Computed values

Crystal & Symmetry & Case & Method & Remark & Result & experiment \\
\hline
Ag$_2$BiAsO$_6$ & C2 & +2.4% uniaxial strain along [100] & GGA-PBEsol & - & lowest zone-center optical phonon frequency (negative if imaginary) 67.20 cm-1 & - \\
SrTiO3 & P21/m & +1.5% uniaxial strain along [001] & HISS & - & calculated band gap E$_g$ 6.58 eV & unstrained SrTiO3 (Pm-3m): band gap = 3.2 eV (298 K) \\
ScNaSSe & R3m & on the lattice of ScAgSSe & r2SCANh & - & calculated lowest direct bandgap 3.297 eV & - \\
SrSnP$_2$O$_8$ & C2/m & - & WC & - & CBM effective mass 0.65 m₀ & - \\
PbZnS$_2$ & Pmn2$_1$ & on the lattice of HgZnS2 & HSE & doubtful: a control may not isolate what it is meant to, or may not be quite as described & calculated lowest direct bandgap 2.126 eV & - \\
Ca$_3$S$_2$Te & P$\bar{3}$m1 & - & r²SCAN & - & CBM effective mass 0.41 m₀ & - \\
NO$_2$ & Im$\bar{3}$ & at 1 GPa & rVV10 & - & V/N 12.1 Å³ per atom & NO2 (Im-3) at ambient pressure: volume = 12.94 Å³/atom (100 K, diffraction) \\
WTe$_2$ & R3m & +1.5% biaxial strain in the (0001) plane & PBEsol on HSE06 bands + SOC & - & electron mobility (directional average, 300 K) 189.8 cm2/V·s; electron mobility (strain-plane average, 300 K) 284.6 cm2/V·s; 300 K electron mobility, perpendicular to the plane of strain 0.204 cm2/V·s; hole mobility at 300 K averaged over x, y and z 430.8 cm2/V·s; in-plane averaged hole mobility μ$_h$ (strained plane, T = 300 K) 639.5 cm2/V·s; hole mobility perpendicular to the strained plane at 300 K 13.37 cm2/V·s & - \\